Simulation summary

compound & symmetry & system & method & remark & atomic volume [Å³/atom] & measured \\
\hline
Na2Ga2O2SSe & Pm & +2% biaxial strain in the (001) plane & DFT-PBEsol & - & 19.5 & - \\
Mn$_{2}$CoIn & No. 216 & (111) plane strained biaxially by -1% & optPBE-vdW & not the ground state & 14.6 & - \\
ordered CaS$_{0.5}$Se$_{0.5}$ & No. 166 & uniaxial [0001] strain of +0.75% & DFT-PBEsol & - & 23.8 & - \\
Ti$_{6}$GaSi & No. 187 & - & DFT-PBEsol & - & 15.4 & - \\
ZnCrO$_{3}$ & No. 148 & - & r2SCAN+rVV10 & - & 9.7 & - \\
NbCu$_{3}$ & No. 194 & - & DFT-PBEsol & - & 13.1 & - \\
Sn7S2Se2Te3 & C2/m & - & optB88-vdW & - & 30.4 & - \\
ordered Hg$_{0.75}$Zn$_{0.25}$Se$_{0.25}$S$_{0.25}$Te$_{0.5}$ & No. 38 & - & DFT-r2SCAN & - & 29.7 & - \\
TaSiC$_{2}$ & No. 186 & - & DFT-PBEsol & - & 12.1 & - \\
CsCl-type CsH & No. 221 & - & DFT (LDA) & - & 24.0 & CsH (Fm-3m): volume 32.40 Å³/atom (diffraction) \\
CaCdCu$_{4}$O$_{6}$ & No. 25 & - & DFT-r2SCAN & - & 12.0 & - \\
NaO & No. 194 & pressure: 1.5 GPa & DFT-r2SCAN & - & 11.9 & NaO (P-62m) at ambient pressure: volume 12.40 Å³/atom (diffraction) \\
BaAg$_{2}$TiF$_{8}$ & No. 10 & (100) plane strained biaxially by -1.5% & PBEsol+U & - & 15.1 & - \\
ordered Mo$_{1.5}$W$_{0.5}$N & No. 25 & uniaxial [001] strain of -1% & DFT-PBEsol & - & 11.7 & - \\
TiWN2 & P-6m2 & - & DFT-r2SCAN & - & 11.3 & - \\
PbCdSn$_{2}$Se$_{4}$ & No. 10 & uniaxial [100] strain of -0.75% & DFT-HSE06 & - & 26.6 & - \\
In$_{2}$BiSbTe$_{4}$ & No. 10 & - & r2SCAN+SOC & - & 32.4 & - \\
ordered Zr$_{0.5}$Ti$_{0.5}$As & No. 164 & - & PET-OMat-S (machine-learned potential) & - & 19.1 & - \\
Ga$_{2}$SeTe$_{2}$ & No. 44 & - & DFT (LDA) & - & 28.2 & - \\
BaAuZnIn & No. 160 & - & DFT-r2SCAN & - & 27.8 & - \\
ZrGeO4 & I41/a & -1.6% biaxial strain in the (100) plane & DFT-HSE06 & - & 10.2 & unstrained ZrGeO4 (I41/a): volume 10.41 Å³/atom (diffraction) \\
Zn$_{2}$ScNO$_{2}$ & No. 36 & - & DFT-HSE06 & - & 12.5 & - \\
KNa$_{2}$PO$_{3}$S & No. 8 & (001) plane strained biaxially by -1.5% & DFT-r2SCAN & - & 16.1 & - \\
CsZnSb & No. 187 & - & DFT-HSE06 & - & 37.0 & - \\
SrNaN & No. 107 & - & DFT (LDA) & - & 16.4 & - \\
Sc$_{4}$SbGaN$_{2}$ & No. 187 & - & DFT-HSE06 & - & 16.2 & - \\
BiSc$_2$NaO$_6$ & R3 & under 8 GPa & DFT-HSE06 & - & 12.0 & - \\
ScAlO3 & R3c & - & DFT-r2SCAN & - & 9.8 & ScAlO3 (Pnma): volume 9.30 Å³/atom (293 K, diffraction) \\
GaB$_{2}$As$_{2}$Sb & No. 44 & - & DFT (LDA) & - & 17.6 & - \\
HgSn2ZnTe4 & C2/m & - & DFT-HSE06 & - & 28.6 & - \\
RuCuAl & No. 129 & - & DFT-PBEsol & - & 12.7 & - \\
ordered CuInSe$_{0.5}$S$_{0.5}$Te & No. 5 & - & DFT-HSE06 & - & 26.7 & - \\